| crystal | symmetry | case | functional | remark | result | observed |
|---|---|---|---|---|---|---|
| CdSn3Zn2O6 | Cm, monoclinic | neutral zinc on the tin site (ZnSn) (site 3 of 3), 24-atom cell | mBEEF | - | theoretical largest gap near E_F 1.210 eV; theoretical highest occupied to lowest unoccupied eigenvalue gap 1.210 eV | - |
| Ni3Ge2 | R-3m, rhombohedral | (0001)-oriented surface, 12.2 Å film | r2SCAN | - | specific surface energy 1.43 J m⁻² | - |
| SrBeSbH | P3m1 | - | MS-PBEl | doubtful: it includes the strain energy of another functional's geometry | formation enthalpy -0.62 eV atom⁻¹ | - |
| CaPb3Ge2O8 | C2, monoclinic | - | HSE06 | - | atomic volume 15.5 Å³ per atom | - |
| Ti2Pt3 | Cmcm, orthorhombic | (001)-oriented surface, 9.2 Å film | SG4 | - | workfunction 4.48 eV | - |
| Ti3GaN | P4/mbm, tetragonal | (100)-oriented surface, 11.3 Å film | SG4 | doubtful: it includes the strain energy of another functional's geometry | specific surface energy 2.37 J m⁻² | - |
| BaSiN2 | I-42d, tetragonal | - | PBEsol+D3(BJ) | - | theoretical E_gap 2.10 eV | BaSiN2 (Cmce): optical gap 4.1 eV (roughly, at an unstated temperature) |
| CaPtZnAl2 | I4mm, tetragonal | neutral aluminum monovacancy (VAl), 25-atom cell | r2SCAN | - | N(E) within ~0.4 eV of E_F 0.458 states/eV per atom | - |